DFT results

Crystal	Symmetry	System	Theory	Remark	Result	measured
Ti2Ta5	R-3m	-1% uniaxial strain along [11-20]	PET-MAD-S 1.6 (machine-learned potential)	-	volume per atom 17.8 Å^3/atom	-
Cs3NbO4	Imm2, no. 44	-	r²SCAN	-	me* 0.55 m_0	-
MoVTe4	P-3m1	+2% biaxial strain in the (0001) plane	r2SCAN+rVV10	-	net magnetic moment μ 0.17 μ_B/atom	-
Ag4Mg5Tl	P4/mmm, no. 123	-	GGA-PBEsol	-	formation energy -0.21 eV per atom	-
barium metaniobate	Pmma, no. 51	-1.6% (010) biaxial strain	PET-MAD-S 1.6+D3(BJ) (machine-learned potential)	-	E_strain 7.334 meV/atom; half-trace of the in-plane stress tensor (compression negative) -5.463 GPa	-
Ca2ScTaO6	P4/mmm, no. 123	in the Sr2ScTaO6 lattice	PBEsol0	-	calculated lowest direct band-gap energy E_dir 4.128 eV	-
La2GaAl4Si	Amm2, no. 38	-	GGA-PBEsol	-	formation energy -0.51 eV per atom	-
UNiCu4	F-43m, no. 216	-	r²SCAN	-	volume per atom 13.5 Å^3/atom	-
rhombohedral lanthanum aluminate	R-3c, no. 167	-	r²SCAN	-	calculated E_gap 4.40 eV	band gap 5.5 eV (rhombohedral perovskite, single crystal, 300 K, VUV optical absorption)
Mo3Zn	Pm-3n, no. 223	-	PET-OMat-S (machine-learned potential)	-	bulk modulus B 205 GPa	-
LaZn	Pm-3m, no. 221	-	GGA-PBEsol	-	crystallographic density Dx 6.755 g/cm³; mean nearest-neighbour distance 3.195 Å; cell length a 3.689 Å; mean distance between the lanthanum site and the 8 closest atoms 3.195 Å	a = 3.759 Å (CsCl type, 298 K)
D019 Fe3Ga	P63/mmc	-1% uniaxial strain along [0001]	CHGNet 0.3.0 (machine-learned potential)	-	volume per atom 12.1 Å^3/atom	unstrained Fe3Ga (Pm-3m): volume 12.45 Å³/atom (diffraction)
beta-SrGeP2O8	-	-	DD-r2SCANH	-	absorption edge at α = 10 μm⁻¹ 9.724 eV; reflectance at 589 nm 4.872 %; refractive index n (λ = 589 nm) 1.567; k at 589 nm 0.000; refractive index n (λ = 193 nm) 1.649; k at 193 nm 0.000	-
C10H20N6NiO8S2	P-1, no. 2	at a pressure of 1 GPa	rVV10	-	wavenumber of the lowest-lying optical phonon at the Brillouin zone centre (negative if imaginary) 71.23 cm-1	-
Mg2ZnHgSSe3	Pm, no. 6	at a pressure of 4 GPa	r²SCAN	-	volume per atom 23.7 Å^3/atom	-
ordered GaSe0.75S0.25	P6_3mc, no. 186	-	DFT-LDA	doubtful: it includes the strain energy of another functional's geometry	formation energy -0.58 eV per atom	-
NiPd3Au3Al	C222, no. 21	-	r²SCAN	-	crystallographic density Dx 13.62 g/cm³; mean nearest-neighbour distance 2.660 Å; cell length a 5.760 Å; unit-cell edge length b 14.67 Å; length of lattice vector c 5.747 Å	-
Sc2Pt2Ge3	Cmcm, no. 63	-	GGA-PBEsol	-	calculated E_gap 0.00 eV	-
Al3B3N3SbP2	P31m, no. 157	-0.75% (0001) biaxial strain	r²SCAN	-	volume per atom 12.2 Å^3/atom	-
Ta3Hf3GeSi2	P-62m, no. 189	-	HSE	-	calculated E_gap 0.00 eV	-
rock-salt yttrium nitride	Fm-3m, no. 225	-1% uniaxial strain parallel to [001]	DFT-LDA	-	volume per atom 13.9 Å^3/atom	unstrained YN (Fm-3m): volume 14.50 Å³/atom (diffraction)
CaCuF6	C2/m, no. 12	-	MS-PBEl	-	net magnetic moment μ 0.12 μ_B/atom	-
LuMoN2	R-3m, no. 166	-	vdW-DF-cx	doubtful: it includes the strain energy of another functional's geometry	formation energy -1.43 eV per atom	-
CeNi2P2	I4/mmm, no. 139	-	TM	-	N(E) within ~0.2 eV of EF 0.933 states/eV per atom	-